We ran hybrid DFT (HSE06) on orthorhombic ordered Ge0.5Si0.5O2 (Cmmm) and found that its calculated Eg^dir is 5.258 eV.

We ran hybrid DFT (HSE06) on orthorhombic TiTaCo2Si2 (Amm2) ((010)-plane biaxial strain: -3.6%) and found that its average volume per atom is 13 Å^3/atom.

When BaH4O2BrCl (Cm) is calculated with MS1, the formation energy is -1.5 eV atom⁻¹.

When SrAl2Te4 (I422) is calculated with DFT (r2SCAN) (remark: without LO-TO splitting), the highest Γ-point phonon frequency is 353 1/cm.

We ran GW (G0W0 from r2SCAN) on tetragonal BaGeP2 (I-42d) and found that its calculated band gap Eg is 1.3 eV.

When tetragonal In2CO (I-42d) is calculated with DFT-LDA, the average volume per atom is 16 Å^3/atom.

When antiperovskite Lu3AlC (Pm-3m) is calculated with HSEsol, the lowest q = 0 optical phonon frequency ν_opt (minus sign if imaginary) is 87.31 1/cm.

We ran hybrid DFT (HSE06) on tetragonal Cs4TlI4Cl (I4) (-0.8% [100] uniaxial strain) (remark: without LO-TO splitting) and found that its highest Γ-point phonon frequency is 100 1/cm.

When cubic LaH2 ((110)-plane biaxial strain: +2%) is calculated with DFT-LDA, the DOS within ~0.2 eV of EF is 0.323 states/eV per atom, the ⟨vF⟩ is 5.009 10⁵ m/s, the energy relative to the unstrained structure is 4.317 meV per atom and the mean in-plane stress (negative in compression) is 2.640 GPa.

When tetragonal CaMgGe (P4/nmm) is calculated with DFT (PBEsol), the lowest q = 0 optical phonon frequency ν_opt (minus sign if imaginary) is 107.0 1/cm.

We ran GW (G0W0 from HSE06) on trigonal LiInTe2 (P-3m1) and found that its calculated Eg^dir is 1.698 eV. When LiInTe2 (chalcopyrite, I-42d) is measured, the band gap is 1.46 eV.

When orthorhombic Y2PdGe (Amm2) is calculated with DFT (r2SCAN), the DOS within ~0.2 eV of EF is 0.439 states/eV per atom and the ⟨vF⟩ is 3.810 10⁵ m/s.

We ran DFT (PBEsol) on hexagonal Hf2N2Te (P6_3/mmc) and found that its stiffness matrix element C33 is 236.4 GPa, its stiffness matrix element C44 is 77.24 GPa, its isotropic Poisson ratio (VRH) is 0.304, its longitudinal wave velocity of the polycrystalline aggregate is 4.797 km/s, its polycrystalline shear wave velocity is 2.547 km/s and its ΘD (elastic) is 337.1 K.

When tetragonal ordered Mg0.75Cd0.125Zn0.125 (I4/mmm) is calculated with hybrid DFT (HSE06), the DOS within ~0.2 eV of EF is 0.306 states/eV per atom.

When rhombohedral Ta2CSe2 (R-3m) is calculated with HSE06+D3(BJ) (remark: without LO-TO splitting), the highest Γ-point phonon frequency is 625 1/cm.

When delta-TaNO is calculated with hybrid DFT (HSE06) (remark: doubtful: it includes the strain energy of another functional's geometry), the energy relative to the P21/c phase is 65.34 meV per atom.

We ran HSE12s+SOC on orthorhombic TaNb2CN2 (Amm2) and found that its DOS within ~0.2 eV of EF is 0.398 states/eV per atom.

We ran DFT (PBEsol) on monoclinic Sc6Sn2SiTe3 (C2/m) (pressure: 2 GPa) (remark: without LO-TO splitting) and found that its highest Γ-point phonon frequency is 317 1/cm.

When rhombohedral ordered BaSe0.5Te0.5 (R-3m) is calculated with PET-OMAD-S (machine-learned potential), the average volume per atom is 38 Å^3/atom.

When rhombohedral Cs2SnHgBr6 (R-3) ((0001)-plane biaxial strain: +2.4%) is calculated with evGW0@r2SCAN, the calculated band gap Eg is 1.3 eV.

When cubic KZnSb (F-43m) is calculated with hybrid DFT (HSE06), the average volume per atom is 28 Å^3/atom. In experiments on KZnSb (P63/mmc), the volume is 31.24 Å³/atom (diffraction).

When AlZnSn (P63mc) is calculated with MS1, the DOS within ~0.2 eV of EF is 0.335 states/eV per atom.

We ran HISS+SOC on monoclinic ordered Hf0.5Ti0.5Te2 (P2/m) (pressure: 6 GPa) and found that its DOS within ~0.2 eV of EF is 0.198 states/eV per atom.

We ran MACE-MPA-0 (machine-learned potential) on tetragonal ScNb2Mn3 (P4/mmm) and found that its lowest q = 0 optical phonon frequency ν_opt (minus sign if imaginary) is 84.35 1/cm.